Task: estimate the r2SCAN result for paramontroseite vanadium(IV) oxide (+2% uniaxial strain along [001]).
Answer: lattice parameter a 9.197 Å, lattice constant b 2.830 Å, length of lattice vector c 4.904 Å, density ρ 4.316 g/cm3, mean nearest-neighbour (NN) spacing 1.847 Å and min. O–1NN distance 1.838 Å
As measured, VO2 (Pnma) has a = 9.446 Å (quoted from Muller and Joubert, on the paper's own axes). As measured, unstrained VO2 (paramontroseite, orthorhombic, Pnma) has a density of 4 g/cm³.

Q: What does r2SCAN give for FeCo3Zn4 (#123) (-3% biaxial strain in the (001) plane)?
A: The lattice parameter a is 2.537 Å, the mean nearest-neighbour (NN) spacing is 2.537 Å and the min. Zn–1NN distance is 2.537 Å.

Q: What does HSE06+D3 give for C8H6N2O2S4 (P-1) (at 2 GPa)?
A: The lattice parameter a is 4.611 Å, the lattice constant b is 5.358 Å, the length of lattice vector c is 10.20 Å, the density ρ is 1.945 g/cm3, the mean nearest-neighbour (NN) spacing is 1.290 Å and the min. S–1NN distance is 1.627 Å.
Experiment gives C8H6N2O2S4 (P-1) a = 4.733, b = 5.627, c = 10.879 Å (single crystal, 298 K, single-crystal X-ray diffraction, on the paper's own axes).

Task: estimate the r2SCAN result for Ti8FeCo3In4 (#1) (at 4 GPa).
Answer: lattice parameter a 6.114 Å, lattice constant b 6.352 Å, length of lattice vector c 7.532 Å, density ρ 6.918 g/cm3, mean nearest-neighbour (NN) spacing 2.430 Å and min. In–1NN distance 2.662 Å